Calculations on the Nb2Fe (102) surface (I4/mmm, No. 139) with r2SCAN yield a WF of 3.85 eV.

Calculations on TaOsSi (Pnma) with r2SCAN yield a mass per unit volume of 14.95 g/cm3, a formation energy with respect to competing phases of -124 meV/atom, a cohesive energy of the solid of 7.52 eV/atom and a density of states at the Fermi level of 0.57 per eV per atom.

Calculations on the (10-11) surface of La2Ni17 (R-3m) with r2SCAN yield a surface energy γ of 1.77 J m⁻².

With r2SCAN, we obtain for La3Hf4N3 (P1, No. 1) (remark: the magnetic order is undecided) a magnetization M of 0.00 μB per atom.

Calculations on La2Mo2N5 (P4/mmm) with r2SCAN yield a magnetization M of 0.00 μB per atom.

Calculations on the (01-11) surface of CuRhS2 (P3m1) with r2SCAN yield a surface energy γ of 0.56 J m⁻².

With r2SCAN, we obtain for Ti2CuSn (Ama2, No. 40) a heat of formation of -0.18 eV/atom.

With r2SCAN+rVV10, we obtain for TaNbSb2 (C2/m, No. 12) a heat of formation of -0.28 eV/atom.

Calculations on Ti2RuO (Cmcm) with r2SCAN yield an average volume per atom of 12.4 Å3/atom.

Calculations on Mn3Ru (Immm, No. 71) with r2SCAN yield an average volume per atom of 13.8 Å3/atom.

Calculations on clinoenstatite (magnesium metasilicate) with r2SCAN yield an average volume per atom of 10.4 Å3/atom. Experiment gives it a volume of 10.61 Å³/atom (diffraction).

Calculations on Sc2SnO4 (P21/c) with r2SCAN+rVV10 yield a mass per unit volume of 4.66 g/cm3, a formation energy with respect to competing phases of 55 meV/atom and a cohesive energy of the solid of 6.49 eV/atom.

With r2SCAN, we obtain for Ir2PdGe (I4/mcm, No. 140) a heat of formation of -0.16 eV/atom.

With r2SCAN, we obtain for KInSe2 (R-3m, No. 166) a compression modulus of 41 GPa.

With r2SCAN+rVV10, we obtain for Zn2ZrS4 (Cm, No. 8) an average volume per atom of 20.6 Å3/atom.

Calculations on MnTcO4 (P2/c, No. 13) with r2SCAN yield a mass per unit volume of 6.04 g/cm3 and a formation energy with respect to competing phases of 8 meV/atom.

Calculations on 4H-strontium manganite with r2SCANh yield an average volume per atom of 11.5 Å3/atom. In the lab, it shows a volume of 11.64 Å³/atom (diffraction).

With r2SCAN+U, we obtain for MnTcF6 (P2/c) a largest atomic magnetic moment of 4.10 μB, a Js of 0.00 T and an energy advantage of parallel spin alignment over the best alternative arrangement of -41 meV per magnetic atom.

With r2SCAN, we obtain for the (210) surface of CdCr3S4 (Pmn21) (remark: perhaps lowered by a distortion) a surface energy γ of 0.36 J m⁻².

With r2SCAN+rVV10, we obtain for BiPtO4 (P2, No. 3) (remark: the magnetic order is undecided) a largest atomic magnetic moment of 0.16 μB, a Js of 0.00 T, a magnitude of the spin polarization at the Fermi level of 0.00 % and an energy advantage of parallel spin alignment over the best alternative arrangement of -2 meV per magnetic atom.

Calculations on Mg2Ta2O5 (P-1, No. 2) with r2SCAN yield a heat of formation of -2.72 eV/atom.

Calculations on Pb2TiO4 (P4/nmm, No. 129) with HSE06 yield a theoretical Eg of 0.00 eV.

With r2SCAN+rVV10, we obtain for copper disulfide (P2/m, No. 10) a shear modulus G of 30 GPa and a tensile modulus of 81 GPa.

Calculations on CaAgTe2 (P63/mmc, No. 194) with r2SCAN yield a largest atomic magnetic moment of 0.15 μB, a Js of 0.00 T, a magnitude of the spin polarization at the Fermi level of 0.00 % and an energy advantage of parallel spin alignment over the best alternative arrangement of -21 meV per magnetic atom.

With r2SCAN, we obtain for Nb5B3 (I4/mcm) an average volume per atom of 13.3 Å3/atom.

With r2SCAN, we obtain for KLi2Ca4Fe8As8P4 (C2/m, No. 12) a largest atomic magnetic moment of 2.69 μB, a Js of 0.00 T, a magnitude of the spin polarization at the Fermi level of 0.00 % and an energy advantage of parallel spin alignment over the best alternative arrangement of -272 meV per magnetic atom.

With r2SCAN, we obtain for Mn2CoGa (Imm2) a compression modulus of 115 GPa.

With HSE06, we obtain for RbBaNiIrO6 (R-3m, No. 166) a heat of formation of -1.37 eV/atom.

Calculations on Sn4Sb3 (R-3m, No. 166) with r2SCAN+rVV10 yield a magnetization M of 0.00 μB per atom.

Calculations on MnGa3O6 (Ibca) with r2SCAN+U yield a mass per unit volume of 5.91 g/cm3 and a formation energy with respect to competing phases of 26 meV/atom.

With r2SCAN+U, we obtain for MnCrVO6 (Pc, No. 7) a compression modulus of 205 GPa.

Calculations on SrF2 (P4/nmm) with r2SCAN yield a heat of formation of -4.16 eV/atom. As measured, SrF2 (Fm-3m) has a formation enthalpy of -4.201 eV/atom (298 K).